Lattice constant c: calculated and measured

Zr2Ni (I4/mcm). Calculations give 5.092 Å with DFT (LDA) and 5.145 Å with DFT (PBEsol). Experiment gives 5.267 Å (CuAl2 (C16) type, 298 K), 5.27 Å (CuAl2 type), 5.259 Å (303 K, powder XRD) and 5.24 Å (CuAl2 type, X-ray diffraction).

MnPdGe (P-62m). Calculations give 2.98 Å with DFT (LDA), 3.174 Å with DFT (PBE) and 2.999 Å with DFT (PBEsol). Measurements give 3.577 Å (diffraction).

LuFe2Si2 (I4/mmm). Calculations give 9.369 Å with DFT (PBEsol) and 9.314 Å with DFT (r2SCAN). Measurements give 9.869 Å (powder X-ray diffraction).

ZnMn3O7 (R-3). Calculations give 14.53 Å with PBE+U and 14.31 Å with DFT (PBEsol). Experiment gives 14.22 Å (X-ray diffraction).

C40 VSi2. Calculations give 6.363 Å with DFT (PBE), 6.285 Å with DFT (LDA), 6.321 Å with DFT (r2SCAN) and 6.319 Å with DFT (PBEsol). Measurements give 6.4 Å (hexagonal).

SrCeN2 (R-3m). Calculations give 17.95 Å with DFT (r2SCAN), 17.76 Å with DFT (PBEsol) and 17.91 Å with hybrid DFT (HSE06). Measurements give 17.958 Å (diffraction).

HoCuAs2 (P4/nmm). Calculations give 9.553 Å with DFT (PBEsol). Measurements give 9.804 Å (diffraction), 9.804 Å (powder X-ray diffraction) and 9.8 Å (ZrCuSi2 type, 4.5 K, high-resolution neutron powder diffraction).

Mg3Nb6O11 (P-3m1). Calculations give 7.44 Å with hybrid DFT (HSE06), 7.464 Å with DFT (PBEsol) and 7.466 Å with DFT (r2SCAN). In the lab it is 7.466 Å (single crystal, single-crystal X-ray diffraction).